Calculated properties

PET-OMAD-S (machine-learned potential) gives rhombohedral La2NP [R-3m, #166] an elastic constant C44 of 47.04 GPa.
PET-MAD-S 1.6 (machine-learned potential) predicts that tetragonal HfZrN2 [P4/nmm, #129] has an elastic constant C44 of 96.96 GPa, a Poisson's ratio (Hill average) of 0.245, a longitudinal speed of sound in a polycrystal of 6.158 km/s, a transverse speed of sound in a polycrystal of 3.579 km/s and an elastic Debye temperature of 517.8 K.
optB86b-vdW gives cubic AlCo [Pm-3m, #221] (on the lattice of TiCo) an elastic constant C44 of 96.35 GPa, a largest spin moment on one atom of 0.000 μB, a Poisson's ratio (Hill average) of 0.212, a longitudinal speed of sound in a polycrystal of 6.082 km/s, a transverse speed of sound in a polycrystal of 3.677 km/s and an elastic Debye temperature of 516.4 K. In experiments on unstrained AlCo (Pm-3m), the Debye temperature is 630 K (calorimetric, adiabatic low-temperature calorimetry).
EAM (force field) gives tetragonal Fe9Pt2Pd [P4/mmm, #123] an elastic constant C44 of 85.60 GPa, a Poisson's ratio (Hill average) of 0.398, a longitudinal speed of sound in a polycrystal of 4.134 km/s, a transverse speed of sound in a polycrystal of 1.704 km/s and an elastic Debye temperature of 249.6 K.